## V-Co-Cu compound V2Co3Cu3 (C2/m), -3% uniaxial deformation along [001]
PET-OMat-S (machine-learned potential) results
atomic volume: 11.4 Å³/atom

## CsCl-type CsI (Pm-3m)
PET-OMat-S (machine-learned potential) results
atomic volume: 51.1 Å³/atom
experiment: volume 47.62 Å³/atom (diffraction)

## ordered K0.5Li0.5TaO3 (R3), biaxial ε∥ = -2.4%, (0001) plane
CHGNet 0.3.0 (machine-learned potential) results
atomic volume: 12.4 Å³/atom

## Pb2MgSe2Te (P-3m1), +1.6% uniaxial deformation along [0001]
PBE results
atomic volume: 28.7 Å³/atom

## Si5C (I-4m2), -1% uniaxial deformation along [001]
optB88-vdW results
atomic volume: 16.6 Å³/atom

## Sc2CF2 (P-3m1)
SevenNet-l3i5 (machine-learned potential) results
atomic volume: 13.6 Å³/atom

## rock-salt barium sulphide
PBE results
atomic volume: 33.2 Å³/atom
experiment: volume 32.58 Å³/atom (diffraction)

## copper manganese tin sulfide (Fmm2)
PBEsol results
atomic volume: 19.6 Å³/atom

## HfPtS4 (hafnium platinum sulfide) (P2/m)
PET-MAD-S 1.6+D3(BJ) (machine-learned potential) results
atomic volume: 20.5 Å³/atom

## Fe-In compound FeIn2 (Fmmm)
MACE-MPA-0 (machine-learned potential) results
atomic volume: 19.3 Å³/atom

## ordered TiW0.5Mo0.5C2 (C2/m), biaxial ε∥ = +2%, (001) plane
PBE results
atomic volume: 10.6 Å³/atom

## Hf2Cd (I4/mmm)
PBE results
atomic volume: 22.0 Å³/atom

## InGaAlAs3 (indium gallium aluminum arsenide) (Imm2), -1% uniaxial deformation along [010]
PET-OMat-S (machine-learned potential) results
atomic volume: 25.4 Å³/atom

## Au-Zn compound AuZn2 (I4/mmm), +0.75% uniaxial deformation along [110]
PBEsol results
atomic volume: 15.0 Å³/atom

## WMo3S8 (Pmm2), +1% biaxial strain in the (010) plane
GFN1-xTB (tight binding) results
remark: doubtful: it relaxed to a cell whose proportions differ from the given one's by over 8%
atomic volume: 17.9 Å³/atom

## elemental silver (Fm-3m)
GFN1-xTB (tight binding) results
atomic volume: 18.9 Å³/atom
experiment: volume 16.87 Å³/atom (diffraction)

## Sc2InN3 (I4/mmm)
LDA results
atomic volume: 11.3 Å³/atom

## Ba2MgCl4I2 (I4/mmm), at 0.5 GPa
PBE results
atomic volume: 38.3 Å³/atom

## ordered SrHf0.5Ti0.5O3 (Fm-3m)
PET-OMAD-S (machine-learned potential) results
atomic volume: 12.7 Å³/atom

## baddeleyite-type titania (P2_1/c), at 8 GPa
PET-MAD-S 1.6 (machine-learned potential) results
atomic volume: 9.3 Å³/atom
experiment: TiO2 (P21/c) at ambient pressure: volume 8.68 Å³/atom (diffraction)

## SnCaHf2O6 (tin calcium hafnium oxide) (Amm2)
SevenNet-0+D3(BJ) (machine-learned potential) results
atomic volume: 14.0 Å³/atom

## Pt3VO4F3 (R3)
PBE+U results
atomic volume: 16.7 Å³/atom

## Sc4GaN5 (R-3m)
r2SCAN results
atomic volume: 11.1 Å³/atom

## Ti3O (titanium oxide) (P312), biaxial ε∥ = +1%, (0001) plane
PBEsol results
atomic volume: 13.4 Å³/atom
experiment: unstrained Ti3O (P-31c): volume 13.72 Å³/atom (diffraction)